Calculated properties

DFT (PBE) gives a neutral nickel antisite on the vanadium site in D022 VNi3 (periodic cell with 36 atoms) a mean outward relaxation of the nearest neighbours around the defect of 0.002 Å and a maximum displacement of a host atom from its unrelaxed position of 0.025 Å. SevenNet-l3i5 (machine-learned potential) predicts that a (100) slab of B27 titanium monosilicide (slab thickness = 9.8 Å) has a surface energy per unit area of 2.38 J m⁻². PET-MAD-S 1.6 (machine-learned potential) gives CaMgZn2Sn2Se8 (C2) an enthalpy of formation of -0.89 eV atom⁻¹. DFT (PBEsol) gives the (11-20) surface of HfMoN2 (P-6m2) (7.3 Å film) a surface energy per unit area of 2.43 J m⁻². DFT (PBEsol) predicts that the (11-20) surface of BAlP2 (R3m) (3.5 Å film) has an electron affinity χ of 4.15 eV. r2SCAN meta-GGA gives substitutional tellurium on the phosphorus site in wurtzite aluminum phosphide (P63mc) (12.5% Te substitution) an a of 3.932 Å, a c of 6.415 Å, an average distance from the dopant site to its 4 nearest neighbors of 2.686 Å and an atomic volume change ΔΩ/Ω0 of 4.357 %. MACE-MPA-0 (machine-learned potential) gives a neutral interstitial boron atom in scandium zinc silicide (ScZnSi) (P-6m2) (36-atom supercell, referenced to the pure elements) (remark: doubtful: it relaxed to a cell whose proportions differ from the given one's by over 8%) a formation energy E_f of 0.97 eV. DFT (PBE) predicts that AlGa2As3 (I-4m2) has a stiffness matrix element C44 of 51.05 GPa, a VRH Poisson's ratio of 0.236, an aggregate compressional wave velocity VP of 5.057 km/s, a polycrystalline shear wave velocity of 2.973 km/s and an elastic-constant Debye temperature TD of 341.8 K. r2SCAN meta-GGA predicts that a (001) slab of tantalum niobium carbide (TaNb2C3) (I4/mmm) (slab thickness = 20.0 Å) has a WF of 3.52 eV. DFT (PBEsol) gives a (11-20) slab of cerium nickel silicide (Ce2NiSi3) (P-6m2) (slab thickness = 4.0 Å) a density of states within about 0.2 eV of the Fermi energy of 1.954 states/eV per atom. r2SCAN meta-GGA gives a (100) slab of ordered Hf0.5Zr0.5O2 (Pmmn) (slab thickness = 7.1 Å) an ionisation energy of 6.09 eV. r2SCAN meta-GGA gives ordered LiBr0.5Cl0.5 (P4/mmm) a mean atomic volume of 18.8 A^3/atom. DFT (PBEsol) predicts that a neutral manganese vacancy in manganese cobalt gallium silicide (Mn2Co4GaSi) (R-3m) (32-atom supercell, referenced to the pure elements) has a formation energy E_f of 2.05 eV. DFT (PBEsol) gives SnGeSiN4 (Cc) a calculated largest energy gap near the Fermi level of 1.553 eV and a calculated E_LUMO − E_HOMO of 1.553 eV. PBE+rVV10L predicts that a (100) slab of ε-dititanium nitride (P42/mnm) (slab thickness = 19.8 Å) has a WF of 3.42 eV. DFT (PBEsol) gives the (11-20) surface of Cd2SeTe (R3m) (8.9 Å film) a mean nearest-neighbour distance of 2.644 Å, a slab thickness d between the centres of the outermost atoms of 7.499 Å and a shortest interatomic distance d_min of 2.587 Å. DFT-LDA predicts that an ultrathin sheet of beta-indium monoselenide (P63/mmc) (2L) has an electron affinity χ of 5.00 eV. When InSe (layered, R3m) is measured, the electron affinity is 4.45 eV (few layers). PET-MAD-S 1.6 (machine-learned potential) gives a neutral molybdenum vacancy (site 1 of 2) in niobium tungsten molybdenum sulfide (NbWMo2S8) (Pmm2) (24-atom supercell, referenced to the pure elements) (remark: doubtful: it includes the strain energy of another functional's geometry) a formation energy E_f of 5.49 eV. PET-OMAD-S (machine-learned potential) gives a (10-10) slab of wurtzite magnesium telluride (slab thickness = 16.0 Å) a surface energy per unit area of 0.31 J m⁻². PBE+D3 gives MgZnGe2O6 (C2/c) (remark: doubtful) a hole effective mass (harmonic mean over directions) of 2.547 m0. PBE+D3(BJ) predicts that a (11-20) slab of zinc silicon nitride (ZnSiN2) (R-3m) (slab thickness = 7.1 Å) has an ionisation energy of 4.58 eV. r2SCAN meta-GGA predicts that LiAlO2 (P41212) has a calculated largest energy gap near the Fermi level of 5.430 eV and a calculated E_LUMO − E_HOMO of 5.430 eV. PBE+D3(BJ) gives WCTe (Cmc21) (remark: doubtful) a b of 13.83 Å. RPBE gives a (11-20) slab of In2AlP2As (P3m1) (slab thickness = 8.3 Å) a calculated band gap of 1.49 eV.